DFT results

| formula | symmetry | functional | result | lab value |
|---|---|---|---|---|
| LiCdSBr | P3m1 | r2SCAN+SOC | valence spin splitting 0.00 meV; conduction spin splitting 0.00 meV | - |
| HfTi2C | Cmmm | r2SCAN | permittivity at 633 nm (ε1) -2.6; permittivity at 633 nm (ε2) 19 | - |
| Mg₂RhIn₃ | Pmma | r2SCAN | resistivity times mean free path along worst axis 26.5 ×10⁻¹⁶ Ω m² | - |
| Pd₆Ge₂P | P-62m | r2SCAN | electrons per atom (filled shells, P 3p) 3.5; band centre from the Fermi level (filled shells, P 3p) -5.79 eV | - |
| SrScO(AsO₄) | C2/c | r2SCAN shifted to the HSE06 gap | refractive index at long wavelengths 1.80; electronic permittivity 3.25; refractive index at 589 nm 1.83; birefringence at long wavelengths 0.129; birefringence at 589 nm 0.141; Abbe number 44 | - |
| Pd₂NiGa | Fmmm | r2SCAN | states at the Fermi level per eV per atom of its element (Pd 4d) 0.27; states at the Fermi level per eV per atom of its element (Ni 3d) 1.10; states at the Fermi level per eV per atom of its element (Ga 4s) 0.10; states at the Fermi level per eV per atom of its element (Ga 4p) 0.15 | - |
| MoCrSi4 | C2/m | r2SCAN | nearest neighbours (Si–Si) 2.50 Å; nearest neighbours (Cr–Si) 2.51 Å; nearest neighbours (Mo–Si) 2.58 Å | - |
| Cs₂RaNb₂O₇ | C2/m | r2SCAN+SOC | valence spin splitting 0.00 meV; valence spin splitting coefficient α 0.00 eV Å; conduction spin splitting 0.00 meV; conduction spin splitting coefficient α 0.00 eV Å | - |
| TaVRu₂ | P4/mmm | r2SCAN | interband ε2 (0.5 eV) 43; interband ε2 (0.75 eV) 43; interband ε2 (1 eV) 38; interband ε2 (1.25 eV) 33; interband ε2 (1.5 eV) 39; interband ε2 (2 eV) 33 | - |
| CeCoIn₅ | P4/mmm | r2SCAN | shear modulus 40.7 GPa; Young's modulus 101 GPa; Poisson ratio 0.24; density 7.98 g/cm³; hydrostatic bulk modulus 65.2 GPa; universal anisotropy index 0.05 | bulk modulus 78.2 GPa (tetragonal HoCoGa5 type, powder, 295 K, high-pressure x-ray diffraction) |
| MgNiGe₂ | P4/nmm | r2SCAN | unscreened plasma energy of free electrons 5.96 eV; least unscreened plasma energy over polarisations 2.74 eV; lowest plasmon 16.50 eV; sunlight absorbed by an opaque piece 39 %; daylight through a 10 nm film 19 %; width of hyperbolic range 0.08 eV | - |
| SrCaAu | Pnma | r2SCAN | daylight through a 10 nm film 44 %; width of hyperbolic range 0.00 eV; mean interband ε2 from 800 to 2500 nm 29 | - |
| LiAuGa₂Se₄ | I-4 | r2SCAN | energy above hull 42 meV/atom; cohesive energy 3.32 eV/atom; density 5.74 g/cm³; formation energy with spin-orbit coupling -0.717 eV/atom | - |
| LaPt₃Ge | Cmcm | r2SCAN | states at Fermi level with spin-orbit coupling 0.45 per eV per atom | - |
| Sc₃Co₂ | C2/m | r2SCAN | mean Bader charge (Sc) 1.28 e; mean Bader charge (Co) -1.93 e | - |
| ascharite (Mg₂[B₂O₄(OH)](OH)) | - | r2SCAN | r2SCAN gap without the coupling 6.34 eV | - |